First-principles data

[PBEsol] Ca2CoO3 in P-3m1: elastic stiffness constant C13 = 88.82 GPa, elastic stiffness constant C33 = 235.5 GPa, elastic stiffness constant C44 = 72.82 GPa, maximum local spin moment = 2.538 μB, ν_VRH = 0.352, polycrystalline longitudinal sound velocity = 6.787 km/s
[MACE-MPA-0 (machine-learned potential)] wurtzite GaN in P63mc: mean atomic volume = 12 Å3/atom [experiment: volume = 11.52 Å³/atom (diffraction)]
[PBEsol] BiIK2O6 in Fm-3m (remark: doubtful: two programs disagree under PBEsol): hole conductivity effective mass (directional harmonic mean) = 0.665 m0
[r2SCAN+rVV10] Br6CaSn2 in R-3m: lowest zone-center optical phonon frequency (negative if imaginary) = 15.90 1/cm
[r2SCAN] FLaO in F-43m (remark: without LO-TO splitting): ω_max(Γ) = 359 1/cm
[HSE06] CoZr3 in Cmcm: computed energy gap = 0.0 eV
[PET-MAD-S 1.6 (machine-learned potential)] CaCdCu4 in F-43m (remark: without LO-TO splitting): ω_max(Γ) = 243 1/cm
[SOGGA11] AuIn2O6Sc in P-1 (remark: doubtful): hole conductivity effective mass (directional harmonic mean) = 1.884 m0
[PBEsol] Ti5Cr in Cmmm: heat of formation = 0.0 eV atom⁻¹
[r2SCAN] Cd2HfO4 in C2/m: mean atomic volume = 14 Å3/atom
[r2SCAN] As3CaPPd2 in Imm2: heat of formation = -0.5 eV atom⁻¹
[r2SCAN+SOC] Cu4YZn2 in I4/mmm, +0.75% biaxial strain in the (001) plane: DOS within ~0.2 eV of EF = 0.450 states/eV per atom, elastic strain energy = 1.177 meV per atom, direction-averaged in-plane stress σip (positive for tension) = 1.708 GPa
[HSE06] Ag2HfO6W in R-3: electron effective mass = 0.51 m0
[PBEsol] MgCu in P4/mmm: ρ × λ parallel to the c axis = 8.254 10⁻¹⁶ Ω m²
[HISS] Cu2MgY in Fm-3m: computed energy gap = 0.0 eV
[PBEsol] GdNbO4 in I41/amd, on the lattice of GdVO4: lowest zone-center optical phonon frequency (negative if imaginary) = -93.55 1/cm
[r2SCAN] ordered Sr0.5Ca0.5Sc2O4 in F-43m: mean atomic volume = 14 Å3/atom
[r2SCAN] AlPtTa in F-43m, -2.4% uniaxial strain along [110]: D_calc = 12.29 g/cm3, avg. NN distance rNN = 2.591 angstrom, shortest Ta–neighbor distance in the first coordination shell = 2.594 angstrom, longest Ta–X distance (X = first-shell neighbor) = 2.618 angstrom, average strain perpendicular to the loading direction = 0.744 %
[PBEsol] Au5Mn in Cmmm, on the lattice of MnPd5 (remark: without LO-TO splitting): ω_max(Γ) = 242 1/cm
[HSE06] K2GaF5 in P4/mmm: mean atomic volume = 18 Å3/atom
[r2SCAN] BaKSb in P63/mmc (remark: without LO-TO splitting): ω_max(Γ) = 177 1/cm
[r2SCANh] zinc blende MgSe in F-43m: computed energy gap = 3.9 eV [experiment: band gap = 4.05 eV (zinc blende, 300 K)]
[r2SCAN+D3(BJ)] F in C2/m: lowest zone-center optical phonon frequency (negative if imaginary) = 86.62 1/cm
[TM] Cd5MgSTe5 in P3m1 (remark: doubtful: it includes the strain energy of another functional's geometry): heat of formation = -0.4 eV atom⁻¹